First-principles data

monoclinic copper(II) fluoride was studied in r2SCAN, where its dE_g/dP equals -35.1 meV/GPa, its theoretical change in band gap per unit volumetric strain equals 2.82 eV, its theoretical derivative of the smallest direct gap with respect to ln V equals 2.46 eV, its logarithmic volume derivative of the magnetic moment equals 0.05 and its bulk modulus B equals 80.5 GPa. Ba2Mn2Bi2O in P63/mmc was studied in r2SCAN+rVV10, where its dE_g/dP equals -14.1 meV/GPa, its theoretical change in band gap per unit volumetric strain equals 0.63 eV, its theoretical derivative of the smallest direct gap with respect to ln V equals -0.60 eV, its logarithmic volume derivative of the magnetic moment equals 0.14 and its bulk modulus B equals 44.4 GPa. LaInS3 in P21/m was studied in r2SCAN, where its dE_g/dP equals -9.6 meV/GPa, its theoretical change in band gap per unit volumetric strain equals 0.64 eV, its theoretical derivative of the smallest direct gap with respect to ln V equals -0.13 eV and its bulk modulus B equals 67.2 GPa. Within r2SCAN, RbLi2(BH4)3 in P6222 is found to have a dE_g/dP of 121 meV/GPa, a theoretical change in band gap per unit volumetric strain of -2.06 eV, a theoretical derivative of the smallest direct gap with respect to ln V of -2.06 eV and a bulk modulus B of 17.0 GPa. C20H36BrCuN4 in I-4m2 was studied in r2SCAN+rVV10, where its dE_g/dP equals 107 meV/GPa, its theoretical change in band gap per unit volumetric strain equals -1.21 eV, its theoretical derivative of the smallest direct gap with respect to ln V equals -1.53 eV and its bulk modulus B equals 11.3 GPa. christelite (Cu2Zn3(SO4)2(OH)6·4H2O) was studied in r2SCAN, where its dE_g/dP equals -18.2 meV/GPa, its theoretical change in band gap per unit volumetric strain equals 0.75 eV, its theoretical derivative of the smallest direct gap with respect to ln V equals 0.82 eV, its logarithmic volume derivative of the magnetic moment equals 0.02 and its bulk modulus B equals 41.3 GPa. Within r2SCAN, Sr2MoO5 in C2/m is found to have a dE_g/dP of -161 meV/GPa, a theoretical change in band gap per unit volumetric strain of 4.84 eV, a theoretical derivative of the smallest direct gap with respect to ln V of 4.84 eV and a bulk modulus B of 30.0 GPa. Experimentally, CdO (Fm-3m) has a bulk modulus of 147 GPa (powder, high-pressure X-ray diffraction). wurtzite cadmium oxide was studied in r2SCAN, where its dE_g/dP equals 5.9 meV/GPa, its theoretical change in band gap per unit volumetric strain equals -0.54 eV, its theoretical derivative of the smallest direct gap with respect to ln V equals -0.54 eV and its bulk modulus B equals 91.5 GPa. Within r2SCAN+U, Mg7Mn5O12 in P3m1 is found to have a dE_g/dP of 24.4 meV/GPa, a theoretical change in band gap per unit volumetric strain of -3.98 eV, a theoretical derivative of the smallest direct gap with respect to ln V of -3.98 eV, a logarithmic volume derivative of the magnetic moment of 0.10 and a bulk modulus B of 163 GPa. In experiments on BaCl2 (Pnma), the bulk modulus is 47.2 GPa. Within r2SCAN+rVV10, hexagonal barium chloride is found to have a dE_g/dP of -26.3 meV/GPa, a theoretical change in band gap per unit volumetric strain of 1.04 eV, a theoretical derivative of the smallest direct gap with respect to ln V of 1.04 eV and a bulk modulus B of 39.5 GPa. La2(CN2)3 in R-3c was studied in r2SCAN, where its dE_g/dP equals 31.9 meV/GPa, its theoretical change in band gap per unit volumetric strain equals -1.95 eV, its theoretical derivative of the smallest direct gap with respect to ln V equals -2.52 eV and its bulk modulus B equals 61.0 GPa. Within r2SCAN+U, Sr2Mn(OH)6 in P21/c is found to have a dE_g/dP of 51.7 meV/GPa, a theoretical change in band gap per unit volumetric strain of -2.79 eV, a theoretical derivative of the smallest direct gap with respect to ln V of -2.89 eV, a logarithmic volume derivative of the magnetic moment of 0.01 and a bulk modulus B of 54.0 GPa. BaInTaO5 in C2/c was studied in r2SCAN, where its dE_g/dP equals 67.3 meV/GPa, its theoretical change in band gap per unit volumetric strain equals -5.64 eV, its theoretical derivative of the smallest direct gap with respect to ln V equals -5.52 eV and its bulk modulus B equals 83.8 GPa. Within r2SCAN+U, CaLaMo2O8 in I-4 is found to have a dE_g/dP of -8.1 meV/GPa, a theoretical change in band gap per unit volumetric strain of 0.78 eV, a theoretical derivative of the smallest direct gap with respect to ln V of 0.67 eV, a logarithmic volume derivative of the magnetic moment of 0.07 and a bulk modulus B of 95.8 GPa. Within r2SCAN+U, YAg3Co4O12 in Im-3 is found to have a dE_g/dP of 5.7 meV/GPa, a theoretical change in band gap per unit volumetric strain of -1.32 eV, a theoretical derivative of the smallest direct gap with respect to ln V of -1.15 eV and a bulk modulus B of 232 GPa. Within r2SCAN+U, LaCrRuO6 in P-1 is found to have a dE_g/dP of -3.2 meV/GPa, a theoretical change in band gap per unit volumetric strain of 0.47 eV, a theoretical derivative of the smallest direct gap with respect to ln V of 0.27 eV, a logarithmic volume derivative of the magnetic moment of 0.36 and a bulk modulus B of 146 GPa. Within r2SCAN+U, FeGaF5 in Immm is found to have a dE_g/dP of 22.3 meV/GPa, a theoretical change in band gap per unit volumetric strain of -2.29 eV, a theoretical derivative of the smallest direct gap with respect to ln V of -2.29 eV, a logarithmic volume derivative of the magnetic moment of 0.01 and a bulk modulus B of 103 GPa. C13H17BCl2N2 in Cc was studied in r2SCAN+rVV10, where its dE_g/dP equals -97.9 meV/GPa, its theoretical change in band gap per unit volumetric strain equals 1.02 eV, its theoretical derivative of the smallest direct gap with respect to ln V equals 0.98 eV and its bulk modulus B equals 10.4 GPa. Within r2SCAN, Gd2O2Se in P-3m1 is found to have a dE_g/dP of 22.6 meV/GPa, a theoretical change in band gap per unit volumetric strain of -2.56 eV, a theoretical derivative of the smallest direct gap with respect to ln V of -2.79 eV, a logarithmic volume derivative of the magnetic moment of 0.02 and a bulk modulus B of 113 GPa. pyrochlore Hg2Nb2O7 was studied in r2SCAN, where its dE_g/dP equals 21.5 meV/GPa, its theoretical change in band gap per unit volumetric strain equals -3.61 eV, its theoretical derivative of the smallest direct gap with respect to ln V equals -5.06 eV and its bulk modulus B equals 168 GPa. SrPdRhO6 in P312 was studied in r2SCAN, where its dE_g/dP equals 0.9 meV/GPa, its theoretical change in band gap per unit volumetric strain equals -0.09 eV, its theoretical derivative of the smallest direct gap with respect to ln V equals -0.09 eV, its logarithmic volume derivative of the magnetic moment equals 0.18 and its bulk modulus B equals 94.2 GPa. Within r2SCAN+U, CaTiV(PO4)3 in Cc is found to have a dE_g/dP of -10.9 meV/GPa, a theoretical change in band gap per unit volumetric strain of 1.48 eV, a theoretical derivative of the smallest direct gap with respect to ln V of 1.24 eV, a logarithmic volume derivative of the magnetic moment of 0.08 and a bulk modulus B of 136 GPa. Within r2SCAN, Al4C2SeS in I-4 is found to have a dE_g/dP of -9.6 meV/GPa, a theoretical change in band gap per unit volumetric strain of 1.11 eV, a theoretical derivative of the smallest direct gap with respect to ln V of 1.11 eV and a bulk modulus B of 115 GPa. AgPF6 in R-3m was studied in r2SCAN+rVV10, where its dE_g/dP equals 16.9 meV/GPa, its theoretical change in band gap per unit volumetric strain equals -0.76 eV, its theoretical derivative of the smallest direct gap with respect to ln V equals -0.87 eV and its bulk modulus B equals 45.2 GPa. Measurements on FeF2 (rutile, P42/mnm) find a bulk modulus of 100 GPa (single crystal, 298 K, isothermal, high-pressure X-ray diffraction). Within r2SCAN+U, FeF2 in C2/m is found to have a dE_g/dP of 17.3 meV/GPa, a theoretical change in band gap per unit volumetric strain of -0.64 eV, a logarithmic volume derivative of the magnetic moment of 0.02 and a bulk modulus B of 37.1 GPa. Experiment gives AgF (6-coordinated, Fm-3m) a bulk modulus of 61 GPa. AgF in P63/mmc was studied in r2SCAN, where its dE_g/dP equals 1.1 meV/GPa, its theoretical change in band gap per unit volumetric strain equals -0.06 eV, its theoretical derivative of the smallest direct gap with respect to ln V equals -1.29 eV and its bulk modulus B equals 61.1 GPa. Within r2SCAN, CaCuScTe2Se in Cmcm is found to have a dE_g/dP of -41.4 meV/GPa, a theoretical change in band gap per unit volumetric strain of 2.17 eV, a theoretical derivative of the smallest direct gap with respect to ln V of 1.64 eV and a bulk modulus B of 52.3 GPa. SrCu4TiO(PO4)4 in P4212 was studied in r2SCAN, where its dE_g/dP equals 5.0 meV/GPa, its theoretical change in band gap per unit volumetric strain equals -0.42 eV, its theoretical derivative of the smallest direct gap with respect to ln V equals -0.98 eV, its logarithmic volume derivative of the magnetic moment equals -0.02 and its bulk modulus B equals 83.4 GPa. cubic tin(IV) pyrophosphate in Pa-3 was studied in r2SCAN, where its dE_g/dP equals 127 meV/GPa, its theoretical change in band gap per unit volumetric strain equals -14.7 eV, its theoretical derivative of the smallest direct gap with respect to ln V equals -14.7 eV and its bulk modulus B equals 116 GPa. Within r2SCAN, Cu2GaAlO4 in P-3m1 is found to have a dE_g/dP of 23.8 meV/GPa, a theoretical change in band gap per unit volumetric strain of -4.13 eV, a theoretical derivative of the smallest direct gap with respect to ln V of -5.19 eV and a bulk modulus B of 173 GPa. Ce(IO3)3 in P21/c was studied in r2SCAN, where its dE_g/dP equals -70.2 meV/GPa, its theoretical change in band gap per unit volumetric strain equals 2.40 eV, its theoretical derivative of the smallest direct gap with respect to ln V equals 2.39 eV, its logarithmic volume derivative of the magnetic moment equals 0.03 and its bulk modulus B equals 34.2 GPa. BaAg2TiSe3S in P1 was studied in r2SCAN+rVV10, where its dE_g/dP equals -43.5 meV/GPa, its theoretical change in band gap per unit volumetric strain equals 1.71 eV, its theoretical derivative of the smallest direct gap with respect to ln V equals 1.44 eV and its bulk modulus B equals 39.4 GPa.